First-principles data

When InTaO4 [P-4m2] is calculated with DFT-PBE, the formation energy is -2.2 eV/atom.

We ran LAK on Ge5Pb3 [Cm, no. 8] and found that its density of states within about 0.2 eV of the Fermi level is 0.399 states/eV per atom.

When Al2Rh [Fm-3m, no. 225] (cell parameters taken from PtAl2) is calculated with DFT (r2SCAN), the lowest optical phonon at the zone centre (negative if imaginary) is 231.5 cm⁻¹.

We ran DFT-PBEsol on AgInNi2 [F-43m, no. 216] and found that its formation energy is 0.1 eV/atom.

When AlGaSb2 [P4/mmm] is calculated with PBE+D3, the formation energy is 0.0 eV/atom.

We ran MACE-MPA-0 (machine-learned potential) on α-Sn [Fd-3m, no. 227] and found that its shear modulus (Hill average) is 10.71 GPa, its Young's modulus (Hill average) is 29.25 GPa, its elastic constant C11 is 48.06 GPa, its elastic constant C12 is 30.21 GPa, its elastic constant C44 is 12.10 GPa and its Poisson's ratio (Hill average) is 0.365. As measured, Sn (Fd-3m) has a C11 of 69 GPa (inelastic neutron scattering), a C12 of 29 GPa (diamond) and a C44 of 36.2 GPa (gray tin, 300 K). As measured, Sn (I41/amd) has a Poisson's ratio of 0.33 (293 K, annealed). As measured, Sn (body-centred tetragonal, I41/amd) has a shear modulus of 19 GPa. As measured, Sn (tetragonal, I41/amd) has a Young's modulus of 49.9 GPa.

When alpha-cristobalite O2Si is calculated with PBE+D3(BJ), the energy relative to the P6222 structure is -0.65 meV/atom.

We ran GW (G0W0 from PBE) on Mg4N4Ti [P-43m, no. 215] (cell parameters taken from Mg4ZrN4) and found that its calculated smallest direct gap is 3.344 eV.

We ran DFT-PBE on YInB2N4 [Cm] and found that its lowest optical phonon at the zone centre (negative if imaginary) is 69.00 cm⁻¹.

When GaN3ScY [P3m1, no. 156] (biaxially strained by +1.5% in the (0001) plane, cell otherwise fixed) is calculated with DFT-PBE, the mean distance to the nearest neighbour is 2.287 Å, the shortest distance from Sc to its first shell of neighbours is 2.266 Å and the longest distance from Sc to its first shell of neighbours is 2.334 Å.

We ran DFT-PBEsol on Ir2NiPtSi4 [Pm, no. 6] ((100) biaxial strain, ε = -2%) and found that its calculated band gap is 0.0 eV.

We ran rev-vdW-DF2 on Co2I2OSe [Pmm2, no. 25] and found that its magnetic moment is 0.3 μB/atom.